Simulation summary

| crystal | space group | system | theory | remark | result | measured |
|---|---|---|---|---|---|---|
| orthorhombic Sc₄Te₃Se | Cmmm | -1.2% axial strain in the [100] direction | TASK | - | N(E) within ~0.2 eV of E_F 0.585 states/eV per atom | - |
| tetragonal Eu₃ScPt₄ | P4/mmm | - | HSE06 | - | calculated band gap 0.00 eV | - |
| LiSrHfNbO6 | F-43m | - | WC | - | cell volume per atom 13.0 Å^3/atom | - |
| tetragonal Pt₄Co₄Al | I4/mmm | - | PBEsol | - | theoretical density 14.89 g cm⁻³; mean nearest-neighbor separation 2.530 Å; unit cell dimension a 7.897 Å; unit cell dimension c 3.730 Å; mean Al-site bond distance (CN = 12) 2.620 Å | - |
| tetragonal SnSe | I4/m | - | HSE06 | - | unit cell dimension a 11.87 Å; unit cell dimension c 3.923 Å; theoretical density 4.749 g cm⁻³; mean nearest-neighbor separation 2.704 Å; shortest center-to-vertex distance in the Sn coordination polyhedron 2.704 Å; distance from tin to the furthest atom in its first coordination sphere 3.273 Å | SnSe (orthorhombic distorted rock salt, Pnma): density = 6.18 g/cm³ (300 K) |
| tetragonal Rh₄CuZnGa₂ | I4mm | - | PET-MAD-S 1.6 (machine-learned potential) | - | v_t (polycrystal) 2.776 km/s; Debye temperature (elastic) 390.7 K | - |
| Ir3Ni | P4/mmm | - | PET-OMat-S (machine-learned potential) | - | lowest q = 0 optical phonon frequency ν_opt (minus sign if imaginary) 99.68 cm^-1 | - |
| monoclinic Sr₂Mn₂CP₂ | C2/m | - | optB88-vdW | - | N(E) within ~0.2 eV of E_F 0.656 states/eV per atom | - |
| orthorhombic AlGaS₂Se | Cmc2₁ | under biaxial strain of -0.8% in the (010) plane | GLLB-SC | - | calculated band gap 4.00 eV | - |
| orthorhombic Ta₄Ru₂CoCu | Amm2 | - | r2SCAN | - | net magnetization 0.28 Bohr magnetons per atom | - |
| W3VSe8 | P-6m2 | +0.8% biaxial strain in the (10-10) plane | r2SCAN+D3(BJ) | - | net magnetization 0.08 Bohr magnetons per atom | - |
| trigonal SiC | P-3m1 | - | GFN1-xTB (tight binding) | - | cell volume per atom 11.5 Å^3/atom | SiC (R3m): volume = 10.33 Å³/atom (diffraction) |
| tetragonal La₂Y₂O₄I₃Br | I4mm | - | DSH | - | calculated band gap 5.52 eV | - |
| orthorhombic Nb₄Ni₃Rh | Pmmm | - | r2SCAN | - | ΔH_f -0.22 eV per atom | - |
| cubic Laves phase HfNi₂ | - | - | HSE06 | - | cell volume per atom 13.6 Å^3/atom | volume = 13.72 Å³/atom (diffraction) |
| VNi2Si3 | Fmmm | - | LDA | doubtful: it includes the strain energy of another functional's geometry | relative energy vs. P-4m2 ordering 54.63 meV/atom | - |
| KAg3ZrSe2S2 | Cmm2 | +1% biaxial strain in the (001) plane | PBEsol | - | cell volume per atom 26.8 Å^3/atom | - |
| rhombohedral MgHg₃S₄ | R3m | under biaxial strain of +1.6% in the (0001) plane | MS0 | - | calculated band gap 0.23 eV | - |
| LaCo2B2 | I4/mmm | - | r2SCAN | - | N(E) within ~0.2 eV of E_F 0.413 states/eV per atom | - |
| W2RuAg | P4/mmm | - | PBEsol | - | ΔH_f 0.41 eV per atom | - |
| Y5Mn3Sb8 | R-3m | - | PBEsol | - | N(E) within ~0.4 eV of E_F 0.545 states/eV per atom; spin polarisation of the electronic states near the Fermi level 31.35 %; highest spin moment of any atom 3.618 μB | - |
| cubic GdSn | Pm-3m | - | PBEsol+U | - | N(E) within ~0.2 eV of E_F 1.109 states/eV per atom; average electron speed at the Fermi level 4.326 10⁵ m/s; spin polarisation of the electronic states near the Fermi level 53.13 %; highest spin moment of any atom 7.061 μB | - |
| orthorhombic FeCoPtAu₅ | Pmm2 | - | EAM (force field) | - | bulk modulus 184 GPa | - |
| Sc2Pd2Pb | P4/mbm | -3% biaxial strain in the (110) plane | PET-OMAD-S (machine-learned potential) | - | cell volume per atom 18.5 Å^3/atom | - |
| tetragonal Pb₂SnZr₃O₉ | P4/mmm | - | PBE0 | - | calculated smallest direct gap 3.822 eV | - |
| tetragonal TaPd₂Cu | I4/mmm | - | HISS | - | cell volume per atom 14.4 Å^3/atom | - |
| rhombohedral Mg₂ZrPbO₆ | R3 | using the Mg₂ZrSnO₆ cell parameters | r2SCAN | - | mean nearest-neighbor separation 2.026 Å; mean Pb-site bond distance (CN = 6) 2.180 Å | - |
| W2Co3PtNi2 | Pmm2 | +0.75% uniaxial strain along [001] | HSE06 | - | cell volume per atom 12.0 Å^3/atom | - |
| monoclinic Bi₃SbSeTe₅ | Pm | under biaxial strain of -0.5% in the (001) plane | HSE06+D3 | - | unit cell dimension a 7.420 Å; unit cell dimension b 4.285 Å; unit cell dimension c 10.63 Å; theoretical density 7.405 g cm⁻³; mean nearest-neighbor separation 3.012 Å; shortest center-to-vertex distance in the Sb coordination polyhedron 2.935 Å | - |
| tetragonal Ba₂FeTaO₆ | P4/mmm | - | LDA | not the ground state | N(E) within ~0.2 eV of E_F 0.245 states/eV per atom; spin polarisation of the electronic states near the Fermi level -49.99 %; highest spin moment of any atom 3.333 μB | - |
| MoWIr4Al2 | P4/mmm | - | PET-OMat-S (machine-learned potential) | - | Hill shear modulus 155.0 GPa; E_VRH 389.4 GPa; elastic constant C11 441.1 GPa; elastic constant C12 185.7 GPa; elastic constant C13 188.9 GPa; elastic constant C33 389.0 GPa | - |
| cubic LiTiRhGe | F-43m | - | r2SCAN | - | conduction-band effective mass 0.79 m₀ | - |